Relaxed structures from a DFT study of Ge (Fd-3m) with Be on 1.56% of the Ge sites (6.8×10²⁰ cm⁻³); periodic array of neutral dopants, at the undoped r2SCAN lattice

They can include metastable forms, forms that only their symmetry keeps from distorting, and reference structures, such as a clean host or a free molecule. Many lattices were held, and may come from another functional.

A doped cell (1 Be and 63 Ge atoms), relaxed in r2SCAN on the undoped crystal's lattice:
64
Lattice="11.353 0 0 0 11.353 0 0 0 11.353" pbc="T T T"
Ge 0.679 0.68 0.676
Ge 6.423 0.744 0.675
Ge 3.548 3.543 0.702
Ge 9.194 3.517 0.676
Ge 0.705 6.388 0.701
Ge 6.393 6.39 0.702
Ge 3.551 9.231 0.703
Ge 9.261 9.261 0.674
Ge 4.976 2.122 2.118
Ge 10.641 2.128 2.109
Ge 2.127 4.967 2.123
Ge 7.811 4.959 2.118
Ge 4.973 7.811 2.126
Ge 10.639 7.815 2.119
Ge 2.122 10.65 2.119
Ge 7.81 10.647 2.109
Ge 3.548 0.71 3.545
Ge 9.225 0.711 3.546
Ge 0.705 3.544 3.544
Ge 6.392 3.542 3.545
Ge 3.55 6.388 3.546
Ge 9.224 6.388 3.544
Ge 0.706 9.231 3.548
Ge 6.394 9.233 3.547
Ge 2.123 2.125 4.972
Ge 7.81 2.129 4.983
Ge 4.972 4.965 4.968
Ge 10.639 4.963 4.972
Ge 2.13 7.811 4.969
Ge 7.814 7.816 4.972
Ge 4.979 10.655 4.975
Ge 10.645 10.651 4.984
Ge 0.679 0.746 6.419
Ge 6.423 0.683 6.42
Ge 3.549 3.543 6.391
Ge 9.258 3.519 6.415
Ge 0.705 6.39 6.39
Ge 6.392 6.388 6.389
Ge 3.551 9.234 6.391
Ge 9.196 9.259 6.416
Ge 4.987 2.13 7.808
Ge 2.12 4.959 7.81
Ge 7.81 4.952 7.805
Ge 4.976 7.816 7.811
Ge 10.642 7.826 7.808
Ge 2.113 10.649 7.806
Ge 10.532 2.02 7.914
Ge 7.919 10.755 7.915
Ge 3.549 0.712 9.223
Be 9.225 0.711 9.221
Ge 0.677 3.517 9.191
Ge 3.546 6.388 9.221
Ge 9.225 6.388 9.222
Ge 6.421 9.259 9.192
Ge 6.421 3.52 9.255
Ge 0.678 9.262 9.255
Ge 7.919 2.021 10.528
Ge 10.533 10.761 10.53
Ge 2.112 2.128 10.638
Ge 4.975 4.963 10.636
Ge 10.641 4.951 10.639
Ge 2.123 7.817 10.635
Ge 7.812 7.826 10.639
Ge 4.987 10.65 10.641
